First-principles data

* Hf2Si2TeSe (P4mm): r²SCAN elastic stiffness c33 29.69 GPa, elastic stiffness c44 35.82 GPa, Hill-averaged Poisson ratio 0.154, polycrystalline P-wave velocity 3.684 km/s, aggregate shear-wave velocity V_S 2.355 km/s, Debye temperature from elastic constants 280.1 K
* monoclinic ZrTiSe₄ (P2/m, #10), +1.5% biaxial strain in the (100) plane: r2SCAN+D3(BJ) min. optical phonon freq. at Γ (imag. as negative) -25.18 1/cm
* monoclinic Ca₂LaTaO₆ (P2₁/c, #14): MACE-MPA-0+D3(BJ) (machine-learned potential) ΔE_f -3.37 eV atom⁻¹
* tetragonal cobalt distannide (CoSn₂) (I4/mcm, #140), -3% uniaxial strain along [110]: r²SCAN V/N 17.8 Å3/atom; vs expt.: unstrained CoSn2 (I4/mcm): volume 18.42 Å³/atom (diffraction)
* tetragonal Ti₂Ru₄AgAl₃ (P4mm, #99): GGA-PBEsol density of states N(E) averaged over approximately E_F ± 0.2 eV 0.454 states/eV per atom, polycrystalline shear modulus in the Voigt-Reuss-Hill approximation 89.13 GPa, Young's modulus (Voigt–Reuss–Hill average) 230.2 GPa, elastic stiffness c11 332.7 GPa, elastic stiffness c12 114.8 GPa, elastic stiffness c13 136.6 GPa
* cubic YRhPtZn (F-43m, #216): SevenNet-0 (machine-learned potential) ΔE_f -0.77 eV atom⁻¹
* trigonal CaCu₂Se₂ (P-3m1, #164): HSE density 5.417 g/cm3, mean nearest-neighbour (NN) spacing 2.593 Å, unit-cell edge length a 4.115 Å, lattice parameter c 6.797 Å, Ca-site bond length averaged over the 6 nearest neighbours 2.939 Å
* monoclinic LuScTa₂O₈ (C2, #5), on the lattice of YLuTa2O8: LMBJ calculated E_gap 4.99 eV
* monoclinic Ta₂WVC₂ (Pm, #6): PET-OMat-S (machine-learned potential) V/N 12.9 Å3/atom
* hexagonal RuAu₃ (P-6m2, #187): GGA-PBEsol ΔE_f 0.28 eV atom⁻¹
* orthorhombic Rb₃K₃OSe₂ (Fmm2, #42), on the lattice of Rb3K3OTe2: r2SCAN+D3(BJ)-ATM min. optical phonon freq. at Γ (imag. as negative) -43.36 1/cm, one-third of the trace of the high-frequency dielectric tensor 3.671, n_∞ (orientational average) 1.916
* MoN2 (P63/mmc), -2.4% uniaxial strain along [11-20]: r2SCAN+rVV10 strain energy 8.715 meV per atom, applied uniaxial stress (σ > 0 for tension) -12.29 GPa